Computed values

Task: estimate the PET-OMat-S (machine-learned potential) result for Ag2Cu3NiSn2 (Pm).
Answer: lowest optical-branch frequency at the BZ center (negative for an imaginary mode) 48.20 cm⁻¹

Task: estimate the GFN1-xTB (tight binding) result for B4NPAs2 (P-42m).
Answer: lowest optical-branch frequency at the BZ center (negative for an imaginary mode) 207.0 cm⁻¹

Q: What does DFT (LDA) give for α-titanium (P6<sub>3</sub>/mmc) (biaxially strained by +2.4% in the (0001) plane)?
A: The lowest optical-branch frequency at the BZ center (negative for an imaginary mode) is 123.5 cm⁻¹.

Task: estimate the DFT-PBEsol result for a nanosheet of zirconium(IV) selenide (uniaxial strain ε<sub>xx</sub> = -1.2%, x ∥ shortest lattice vector).
Answer: lowest optical-branch frequency at the BZ center (negative for an imaginary mode) 99.30 cm⁻¹

Q: What does DFT-PBE give for palladium ditelluride (P-3m1) ((0001) biaxial strain, ε<sub>∥</sub> = +3.6%, ε<sub>⊥</sub> = 0)?
A: The lowest optical-branch frequency at the BZ center (negative for an imaginary mode) is 70.75 cm⁻¹.

Q: What does DFT (LDA) give for germanium(II) sulfide (R3m)?
A: The lowest optical-branch frequency at the BZ center (negative for an imaginary mode) is 89.74 cm⁻¹.

Q: What does DFT-PBE give for ordered CuIn<sub>0.5</sub>Ga<sub>0.5</sub>O<sub>2</sub> (P-6m2) ([0001] axis strained by +1.5%, remaining dimensions unchanged)?
A: The lowest optical-branch frequency at the BZ center (negative for an imaginary mode) is 29.77 cm⁻¹.

Q: What does DFT-PBEsol give for HGaO<sub>2</sub> (Pmn2<sub>1</sub>) (at the lattice parameters of HInO<sub>2</sub>)?
A: The lowest optical-branch frequency at the BZ center (negative for an imaginary mode) is 104.9 cm⁻¹, the average electronic part of the relative permittivity is 4.549 and the orientationally averaged refractive index in the long-wavelength limit is 2.133.
In experiments on unstrained HGaO2 (orthorhombic, Pnma), the refractive index is 1.84 (single value).

Task: estimate the PET-OMat-S (machine-learned potential) result for NbWNiSi<sub>6</sub> (I4mm).
Answer: lowest optical-branch frequency at the BZ center (negative for an imaginary mode) 72.24 cm⁻¹

Task: estimate the DFT-PBEsol result for zinc-blende Si<sub>0.5</sub>Ge<sub>0.5</sub> (F-43m) (applied [110]–[001] shear of +2.25%).
Answer: lowest optical-branch frequency at the BZ center (negative for an imaginary mode) 402.3 cm⁻¹

Q: What does DFT-PBEsol give for CsCl-type ruthenium monoaluminide (biaxially strained by +1% in the (001) plane)?
A: The lowest optical-branch frequency at the BZ center (negative for an imaginary mode) is 313.2 cm⁻¹.

Task: estimate the DFT-PBE result for La<sub>2</sub>ScLuO<sub>6</sub> (P4/mmm).
Answer: lowest optical-branch frequency at the BZ center (negative for an imaginary mode) -206.8 cm⁻¹

Task: estimate the DFT-PBEsol result for Ir<sub>3</sub>Al (Pm-3m) (at the lattice parameters of Ir<sub>3</sub>In).
Answer: lowest optical-branch frequency at the BZ center (negative for an imaginary mode) 70.06 cm⁻¹

Q: What does PET-MAD-S 1.6 (machine-learned potential) give for CuAu-I ordered InGaAs2 (P-4m2) (+3% uniaxial strain along [110])?
A: The lowest optical-branch frequency at the BZ center (negative for an imaginary mode) is 67.64 cm⁻¹.

Task: estimate the DFT-PBE result for AgFeC<sub>2</sub>O<sub>6</sub> (R-3) (remark: not the ground state).
Answer: lowest optical-branch frequency at the BZ center (negative for an imaginary mode) 92.34 cm⁻¹

Q: What does DFT-PBE give for hafnium(IV) selenide (P2<sub>1</sub>/c) ((100) biaxial strain, ε<sub>∥</sub> = +2%, ε<sub>⊥</sub> = 0)?
A: The lowest optical-branch frequency at the BZ center (negative for an imaginary mode) is 45.10 cm⁻¹.

Task: estimate the GFN1-xTB (tight binding) result for ordered W<sub>0.5</sub>Mo<sub>0.5</sub>SSe (P-6m2) ([1-100] axis strained by +2%, remaining dimensions unchanged).
Answer: lowest optical-branch frequency at the BZ center (negative for an imaginary mode) 18.96 cm⁻¹

Task: estimate the RPBE result for 3C-carborundum (F-43m) (biaxially strained by +3% in the (111) plane).
Answer: lowest optical-branch frequency at the BZ center (negative for an imaginary mode) 706.2 cm⁻¹, average electronic part of the relative permittivity 7.232, orientationally averaged refractive index in the long-wavelength limit 2.689 and birefringence n<sub>∥</sub> − n<sub>⊥</sub> relative to the optic axis -0.060
In experiments on unstrained SiC (3C, F-43m), the electronic permittivity is 6.38 (298 K) and the refractive index is 2.64 (at 620 nm, 293 K). In experiments on unstrained SiC (6-layer polytype, P63mc), the size of the birefringence is 0.043 (at 589 nm, Thibault's sodium-light value).

Q: What does DFT-PBEsol give for GaAlAsSb (R3m) (+6.75% shear strain between [0001] and [1-100])?
A: The lowest optical-branch frequency at the BZ center (negative for an imaginary mode) is 48.43 cm⁻¹.

Q: What does DFT-PBE give for tantalum monoarsenide (I4<sub>1</sub>md) ((001) biaxial strain, ε<sub>∥</sub> = +1%, ε<sub>⊥</sub> = 0)?
A: The lowest optical-branch frequency at the BZ center (negative for an imaginary mode) is 113.5 cm⁻¹.

Task: estimate the SevenNet-0 (machine-learned potential) result for orthorhombic Na2PrTe2F (Cmmm).
Answer: lowest optical-branch frequency at the BZ center (negative for an imaginary mode) -55.08 cm⁻¹

Q: What does DFT-PBEsol give for HgZn3S4 (P-4m2) (+1.2% biaxial strain in the (001) plane)?
A: The lowest optical-branch frequency at the BZ center (negative for an imaginary mode) is 34.45 cm⁻¹.

Q: What does MACE-MPA-0 (machine-learned potential) give for ordered GaSbSe<sub>1.5</sub>Te<sub>1.5</sub> (C2/m)?
A: The lowest optical-branch frequency at the BZ center (negative for an imaginary mode) is -104.0 cm⁻¹.

Q: What does PET-OMat-S (machine-learned potential) give for Ru2Pt2GeSi3 (Pm)?
A: The lowest optical-branch frequency at the BZ center (negative for an imaginary mode) is 83.58 cm⁻¹.